Calculated properties

aluminum tantalate in P-4m2 (at 1.5 GPa) was studied in DFT (PBEsol), where its volume equals 9.7 Å³/atom. Measurements on AlTaO4 (C2/m) at ambient pressure find a volume of 11.73 Å³/atom (diffraction).
Within PBEsol+U, TiO2 in P3221 is found to have a calculated band gap of 3.81 eV. In the lab, TiO2 (TiO2(B)) shows a band gap of 3.0 eV (n-type).
PbSc2HfO6 in P4/mmm was studied in DFT (PBEsol) (remark: doubtful), where its hole mass (harmonic mean over directions) equals 1.117 m_e.
InNi₄ in P-6m2 was studied in PET-OMat-S (machine-learned potential), where its bulk modulus equals 144 GPa.
zirconium tetrachloride in C2/c (on the lattice of TiCl4) was studied in PBE+D3(BJ), where its static dielectric constant equals 6.7.
Pb2ZrTiO6 in I4mm (-0.8% biaxial strain in the (001) plane) was studied in TASK, where its calculated band gap equals 3.13 eV.
BiSb₃SeTe₅ in R3m (+1% biaxial strain in the (0001) plane) was studied in PBE+D3(BJ), where its calculated band gap equals 0.00 eV.
Al₄S₃Se₃ in P2/m was studied in PBE+D3(BJ), where its mean distance from the Al site to its 6 nearest neighbours equals 2.524 Å.
Within PET-MAD-S 1.6 (machine-learned potential), GaAl2As3 in P3m1 is found to have a formation energy of -0.56 eV/atom.
CSi₃ in P-4m2 (at 9 GPa) was studied in DFT (PBE), where its volume equals 13.9 Å³/atom.
Within PET-MAD-S 1.6 (machine-learned potential), Al₂Ga₅InP₈ in Cm (remark: without LO-TO splitting) is found to have a highest zone-center phonon frequency of 453 cm-1.
RuLi₃C₄ in Immm was studied in MACE-MPA-0 (machine-learned potential) (remark: doubtful: it relaxed to a cell whose proportions differ from the given one's by over 8%), where its lowest optical phonon at the zone centre (negative if imaginary) equals -71.42 cm⁻¹.
gamma-TaNO was studied in PBE0@PBE, where its calculated band gap equals 4.21 eV. Measurements on TaNO (C2/m) find an optical gap of 2.15 eV (roughly, at an unstated temperature).
SnGeSi₂O₈ in Cmm2 (-1.6% biaxial strain in the (100) plane) was studied in SevenNet-l3i5 (machine-learned potential), where its volume equals 9.2 Å³/atom.
Within rSCAN, a sheet of GeCrTe₃ is found to have a calculated band gap of 0.52 eV.
GaInSc₂Se₆ in R3 was studied in DFT (r2SCAN), where its volume equals 24.2 Å³/atom.
Within MACE-MPA-0 (machine-learned potential), C15 V₂Zr (+1.2% biaxial strain in the (001) plane) (remark: without LO-TO splitting) is found to have a highest zone-center phonon frequency of 143 cm-1.
Ga in I-43d (-1.6% uniaxial strain along [111]) was studied in DFT (r2SCAN), where its lattice constant a equals 5.975 Å, its density equals 6.516 g/cm³, its mean distance to the nearest neighbour equals 2.772 Å, its shortest distance from Ga to its first shell of neighbours equals 2.772 Å, its longest distance from Ga to its first shell of neighbours equals 2.826 Å and its mean transverse strain equals 0.684 %. In the lab, unstrained Ga (orthorhombic, Cmce) shows a density of 5.904 g/cm³ (302.8 K, solid).
beta-NaS in P63/mmc (-1.5% biaxial strain in the (11-20) plane) was studied in DFT (PBE), where its mean electron effective mass equals 0.54 m_e.
Within DFT (PBEsol), Al₂Pd in Fm-3m is found to have a density of states within about 0.2 eV of the Fermi level of 0.389 states/eV per atom and a mean Fermi velocity of 10.46 10⁵ m/s.
beta-tin nitride in P6₃/m (started as P63/m) was studied in r2SCAN+D3(BJ)+SOC, where its formation energy equals 0.17 eV/atom.
Within rev-vdW-DF2, WMo3S8 in P-6m2 is found to have a volume of 17.9 Å³/atom.
La2FeAlO6 in P4/mmm was studied in DFT (PBE), where its formation energy equals -2.81 eV/atom.
Within PET-OMat-S (machine-learned potential), Al₅GaP₃Sb₃ in Cm is found to have a formation energy of -0.28 eV/atom.
W₄S₃Se₅ in P3m1 (+1% biaxial strain in the (0001) plane) was studied in SCAN, where its calculated smallest direct gap equals 1.136 eV.
Al₂Sc₄LaN₇ in I4mm was studied in PET-MAD-S 1.6 (machine-learned potential), where its formation energy equals -1.67 eV/atom.
NbAl₄C₄ in P-3m1 was studied in DFT (PBE), where its density of states within about 0.4 eV of the Fermi level equals 0.137 states/eV per atom.
AgLiNb2O6 in R3 (on the lattice of NaLiNb2O6) was studied in PBEsol0, where its calculated band gap equals 4.17 eV.
nickel monosilicide in F-43m (at 12 GPa) was studied in DFT (r2SCAN), where its density of states within about 0.2 eV of the Fermi level equals 0.425 states/eV per atom and its mean Fermi velocity equals 9.340 10⁵ m/s.
Within DFT (PBEsol), Ga₂MnLa in P4/mmm (-2.4% biaxial strain in the (001) plane) is found to have a strain normal to the (001) plane of 3.003 %.
Within DFT (PBEsol), ZnCdS₂ in P-4m2 (+2% uniaxial strain along [110]) is found to have a mean electron effective mass of 0.15 m_e.
NaAgCl2 in Amm2 was studied in PET-OMAD-S (machine-learned potential), where its lowest optical phonon at the zone centre (negative if imaginary) equals 28.62 cm⁻¹.